PBEsol gives elpasolite Cs$_2$LiLaI$_6$ an electron effective mass m* of 1.30 m0.
B1WC gives InB$_3$N$_4$ [Amm2] (+1.5% equibiaxial strain in (010)) a calculated lowest direct band-gap energy E$_{dir}$ of 2.195 eV.
PBEsol predicts that Cr$_3$Ir [Pm$\bar{3}$n] has a V/N of 12.1 Å^3/atom. Experimentally, it has a volume of 12.85 Å³/atom (diffraction).
PET-MAD-S 1.6 (machine-learned potential) gives Li$_2$RaGeSe$_4$ [I$\bar{4}$2m] (under uniaxial strain of -0.8% in the [100] direction) a V/N of 27.4 Å^3/atom.
PBEsol predicts that Ga$_2$Al$_4$P$_3$As$_3$ [Pm] (-1.5% equibiaxial strain in (001)) has a calculated lowest direct band-gap energy E$_{dir}$ of 1.139 eV.
PBEsol gives LiVRuSi [F-43m] a lowest ω$_{opt}$(Γ) (< 0 if imaginary) of 250.3 cm⁻¹.
r²SCAN gives A15 Mo$_3$Ge a V/N of 15.1 Å^3/atom.
PBEsol predicts that CsHgAlF6 [P312] has an electron effective mass m* of 0.83 m0.